According to rev-vdW-DF2, a sheet of monoclinic manganese nickel chloride (MnNi₂Cl₆) in C2/m, #12 (1 monolayer) has a mean nearest-neighbour distance of 2.404 angstrom, a distance between the outermost atomic planes of 2.802 angstrom, a lattice constant a of 3.505 angstrom and a b lattice parameter of 18.21 angstrom.
When MoSe0.5S1.5 (alloy, P63/mmc) is measured, the optical gap is 1.79 eV (1 layer, photoluminescence). At the HSE06@PBE level, a sheet of monoclinic ordered MoSe₀.₅S₁.₅ in Cm, #8 (1 monolayer) shows a calculated electronic band gap of 2.17 eV.
At the GGA-PBEsol level, B2 ruthenium aluminide(110) surface in Pm3̄m, #221 (8.4 Å thick layer) shows a D(E) averaged from about 0.2 eV below to about 0.2 eV above EF of 0.884 states/eV per atom.
According to GGA-PBEsol, monoclinic ordered Hf₀.₂₅Ti₀.₇₅Si in Pm, #6 has a D(E) averaged from about 0.4 eV below to about 0.4 eV above EF of 0.380 states/eV per atom.
According to GGA-PBE, rhombohedral ordered Cd₀.₅Hg₀.₅Te(112̄0) surface in R3m, #160 (4.7 Å thick layer) has an EA of 3.66 eV.
According to PBE0@PBE, a sheet of rhombohedral cadmium chloride (CdCl₂) in R3̄m, #166 (5L) has an ionization potential (IP) of 9.30 eV.
According to r²SCAN, a (110)-oriented surface of orthorhombic titanium niobium silicide (TiNbSi₄) in F222, #22 (8.3 Å thick layer) has a D(E) averaged from about 0.2 eV below to about 0.2 eV above EF of 0.476 states/eV per atom.
According to PET-OMat-S (machine-learned potential), an As atom occupying a Si lattice site (next to 4 Si) in cubic ordered Si₀.₆₂₅Ge₀.₃₇₅ in P4̄3m, #215 (substituted fraction x = 1/40) has a ΔE_sub of 0.23 eV.
At the LAK level, neutral antisite Si on the C sublattice (next to 4 V) in trigonal C₂SiV in P3m1, #156 (32-atom supercell) (remark: doubtful: the average over energy may be far from the value at the Fermi level itself, and can even change the other way) shows a D(E) averaged from about 0.4 eV below to about 0.4 eV above EF of 0.351 states/eV per atom.
In experiments on BLaNNi (P4/nmm), the volume is 13.29 Å³/atom (diffraction). At the PET-OMat-S (machine-learned potential) level, tetragonal BLaNNi in P4/nmm, #129 shows an average volume per atom of 13.1 Å^3/atom.
According to r²SCAN, cubic intermetallic LiCrRu₂(110) surface in Fm3̄m, #225 (4.1 Å thick layer) (remark: doubtful) has a D(E) averaged from about 0.2 eV below to about 0.2 eV above EF of 1.148 states/eV per atom.
At the GGA-PBEsol level, trigonal intermetallic NbW₂(101̄0) surface in P3̄m1, #164 (11.7 Å thick layer) shows a mean nearest-neighbour distance of 2.640 angstrom, a film thickness (nucleus to nucleus) of 10.01 angstrom and a min. internuclear distance of 2.540 angstrom.
According to PBEsol+D3(BJ), monoclinic N₄Si₂Sn(010) surface in P2₁/m, #11 (7.6 Å thick layer) (remark: doubtful: it includes the strain energy of another functional's geometry) has a surface formation energy of 2.40 J/m^2.
According to PET-OMat-S (machine-learned potential), monoclinic ordered In₀.₅Ga₀.₅AlSe₃ in Pm, #6 has an average volume per atom of 27.9 Å^3/atom.
According to r2SCAN+rVV10, the (11-20) surface of KInS2 in R-3m (7.8 Å film) has a calculated minimum direct band gap of 2.990 eV.
According to PBE+D3(BJ), a sheet of ε-indium monoselenide (1 monolayer) has a ΔEf of -0.41 eV per atom.
At the LDA+U level, PdPt2Co3O6 in C2/m shows a calculated electronic band gap of 0.00 eV.
At the GGA-PBE level, the (001) surface of FeB-type TiSi in Pnma (10.0 Å film) shows a mean nearest-neighbour distance of 2.468 angstrom, a film thickness (nucleus to nucleus) of 9.193 angstrom and a min. internuclear distance of 2.382 angstrom.
At the SevenNet-l3i5 (machine-learned potential) level, a neutral Si vacancy in tetragonal cobalt hafnium silicide (Co₂HfSi₂) in I4/mmm, #139 (25-atom simulation cell, with respect to the elemental phases) shows an E_form of 2.75 eV.
At the GGA-PBE level, a sheet of trigonal HfSSe in P3m1, #156 (1 monolayer) (remark: doubtful) shows an EA of 5.19 eV.
At the GGA-PBE level, the (11-20) surface of GeSi3C3Sn in R3m (5.0 Å film) shows a D(E) averaged from about 0.2 eV below to about 0.2 eV above EF of 0.285 states/eV per atom.
At the LDA level, monoclinic indium aluminum oxide (InAlO₃) in Cm, #8 shows a CBM effective mass of 0.26 m_0.
According to PBE+D3(BJ), rhombohedral indium gallium selenide (InGaSe₃) in R3m, #160 has an average volume per atom of 25.4 Å^3/atom.
According to PET-OMat-S+D3(BJ) (machine-learned potential), SnGe3S8 in I-42m has an average volume per atom of 22.6 Å^3/atom.